First-principles data

1. Ni3Co2Tb (#65), +2% biaxial strain in the (100) plane, other dimensions held: PBEsol mean nearest-neighbor separation 2.458 Å, shortest bond length from Tb to its first coordination sphere 2.765 Å, largest Tb–ligand distance in the first coordination shell 3.164 Å
2. Ni2Pd (#139), spins alternating (110) planes: PBE crystal density 9.969 g cm⁻³, mean nearest-neighbor separation 2.504 Å
3. HfBaGe2Cl (#9), +1.2% uniaxial strain along [100]: PET-MAD-S 1.6 (machine-learned potential) volume 25.9 Å^3/atom
4. Pd3Ru3Sc2C2 (#115), on the lattice of Sc2Ru3Ni3C2: PBE mean nearest-neighbor separation 2.151 Å, ⟨d_NN⟩ (Pd site, 2-fold coordination) 1.995 Å
5. AuNi4Co2Fe (#25), -2% biaxial strain in the (100) plane: MACE-MPA-0 (machine-learned potential) volume 11.8 Å^3/atom
6. Ni2CoPd (#187): PET-OMat-S (machine-learned potential) formation enthalpy 0.06 eV per atom
7. hcp Ru, at 4 GPa: PBEsol volume 13.2 Å^3/atom; vs measured: Ru (P63/mmc) at ambient pressure: volume = 13.57 Å³/atom (diffraction)
8. BaSrPt10 (P6/mmm): r²SCAN DOS near E_F (about ±0.4 eV) 0.667 states/eV per atom